Simulation summary

cubic dinitrogen tetroxide (NO2) was studied in PBE+D3, where its V/N equals 14.5 Å³/atom. In experiments on it, the volume is 12.94 Å³/atom (100 K, diffraction).

Within r2SCAN+rVV10, CsPbCl3 (P4/mbm, tetragonal) is found to have a V/N of 34.7 Å³/atom. Measurements on CsPbCl3 (Pm-3m) find a volume of 35.22 Å³/atom (diffraction).

Within DFT-r2SCAN, RbHg (P63/mmc) is found to have a V/N of 46.9 Å³/atom.

TlMgVO4 (R3, rhombohedral) was studied in DFT-r2SCAN, where its V/N equals 18.3 Å³/atom.

Within DFT-r2SCAN, Re3B (C2/m, monoclinic) (treated as non-magnetic) is found to have a V/N of 12.3 Å³/atom. In experiments on Re3B (Cmcm), the volume is 12.21 Å³/atom (diffraction).

LiSr2AlO4 (I-4, tetragonal) was studied in HSEsol, where its V/N equals 13.1 Å³/atom.

LiAlSi2O6 (C2, monoclinic) was studied in DFT-r2SCAN, where its V/N equals 12.7 Å³/atom. Experiment gives LiAlSi2O6 (C2/c) a volume of 9.72 Å³/atom (diffraction).

Within DFT-r2SCAN, CeAuGe (P6_3mc, hexagonal) is found to have a V/N of 23.2 Å³/atom. Experimentally, CeAuGe (P63mc) has a volume of 22.79 Å³/atom (diffraction).

ordered EuSe0.5S0.5 (R-3m, rhombohedral) was studied in DFT-PBE, where its V/N equals 26.7 Å³/atom.

Ca2YF7 (I4/mmm, tetragonal) was studied in r2SCAN+rVV10, where its V/N equals 12.0 Å³/atom.

Ta5Ir2B12 (R3m, rhombohedral) was studied in DFT-PBE, where its V/N equals 9.8 Å³/atom.

Bi2O3 (Pnma) was studied in r2SCAN+rVV10, where its V/N equals 16.6 Å³/atom. In experiments on Bi2O3 (P-421c), the volume is 16.88 Å³/atom (diffraction).